Calculated properties

We ran rSCAN on BeAg2Br4 (I-42m) and found that its calculated min. direct gap is 2.893 eV.
We ran DD-RSH-CAM+SOC on Sr2YSbO6 (C2/m) (on the lattice of Sr2ScSbO6) and found that its calculated min. direct gap is 8.392 eV.
We ran r2SCAN-L on Li3TaS3Te (R3m) and found that its calculated min. direct gap is 3.012 eV.
We ran SCAN0 on InGaN2 (P-4m2) and found that its calculated min. direct gap is 2.232 eV. In the lab, In0.5Ga0.5N (alloy, wurtzite, P63mc) shows a band gap of 1.75 eV (film, 295 K, optical absorption).